First-principles data

scandium germanide (ScGe) (No. 62)
functional: SevenNet-l3i5 (machine-learned potential)
V/N: 19 Å³/atom

ordered Ba0.2Sr0.4Ca0.4Te (No. 12)
functional: PBEsol
V/N: 35 Å³/atom

PtSSe (C2/m), -1.2% biaxial strain in the (100) plane
functional: r²SCAN+D3(BJ)-ATM+SOC
V/N: 21 Å³/atom

V-Mo compound V3Mo5 (No. 123)
functional: PBEsol
V/N: 14 Å³/atom

ordered Rb0.5Na0.5ScS2 (No. 187)
functional: PET-OMAD-S (machine-learned potential)
V/N: 22 Å³/atom

lithium barium cadmium antimonide (Li2BaCdSb2) (No. 12)
functional: MS0
remark: doubtful: it relaxed to a cell whose proportions differ from the given one's by over 8%
V/N: 26 Å³/atom

ordered Cd0.2Mg0.8O (No. 119)
functional: HSE06
V/N: 13 Å³/atom

ordered Cd0.8Hg0.2Se0.2Te0.8 (No. 82), [110] axis strained uniaxially by +2.4%
functional: PET-MAD-S 1.6 (machine-learned potential)
V/N: 34 Å³/atom

O2SSc2 (No. 164)
functional: LAK
V/N: 14 Å³/atom
experiment: O2SSc2 (P63/mmc): volume 13.43 Å³/atom (diffraction)

Mg6SeTe5 (R3)
functional: PET-OMat-S (machine-learned potential)
V/N: 33 Å³/atom

ordered WSe0.5STe0.5 (No. 8), [001] axis strained uniaxially by +0.5%
functional: rVV10
V/N: 21 Å³/atom

ordered CaAs0.25P2.75 (No. 1), (100)-plane biaxial strain: -2%
functional: PBEsol
V/N: 20 Å³/atom

BiGa3P2 (No. 156)
functional: r2SCAN
V/N: 24 Å³/atom

titanium gallium germanide (Ti2GaGe3) (No. 38), (001)-plane biaxial strain: +2.4%
functional: HSE06
V/N: 16 Å³/atom

MgSnSe2 (P-3m1)
functional: r2SCAN
V/N: 24 Å³/atom

Nb4Mo3Pt (Pmmm)
functional: r²SCAN+SOC
V/N: 17 Å³/atom